Compound, Symmetry, Case, Functional, Mean atomic volume [Å³ per atom], experimental value
GeTiO3, P4mm, -, AM05, 13, -
Zn2EuGe2, P4/nmm, +4.5% isotropic strain within the (110) plane, PET-OMat-S (machine-learned potential), 21, -
half-Heusler FeTaSb, -, uniaxially strained by +1.5% along [110], DFT (PBE), 18, -
SnSrO3, P4/mbm, -, DFT (PBE), 14, SnSrO3 (Pnma): volume 13.13 Å³/atom (diffraction)
anhydrite (CaSO4), Cmcm, +1% biaxial strain in the (100) plane, PET-OMAD-S (machine-learned potential), 13, unstrained CaSO4 (Cmcm): volume 12.73 Å³/atom (diffraction)
Ru2CaBaO6, P4/mmm, -, DFT (PBE), 13, -
ZnHgK2As2, P-6m2, -, DFT-LDA, 26, -
TiSc2SrO6, R32, -, rigid-ion Morse (force field), 13, -
Ga3P2As, Cc, -1% isotropic strain within the (001) plane, GFN1-xTB (tight binding), 23, -
NiPd2PtSi4, Pm, -2% isotropic strain within the (001) plane, MACE-MPA-0 (machine-learned potential), 14, -
SnTiSe4, P-3m1, +1% isotropic strain within the (0001) plane, PBE+D3(BJ), 23, -
Nb4C2PS, P-6m2, +2.4% isotropic strain within the (0001) plane, SevenNet-l3i5 (machine-learned potential), 14, -
Sn5C4Ge, R3m, under 5 GPa, AM05, 18, -
TiZrSr2O6, I4/m, -, vdW-DF, 14, -
MoWS4, Cm, -, GFN1-xTB (tight binding), 17, -
Sn2LaKO6, P4/mmm, -, MACE-MPA-0 (machine-learned potential), 14, -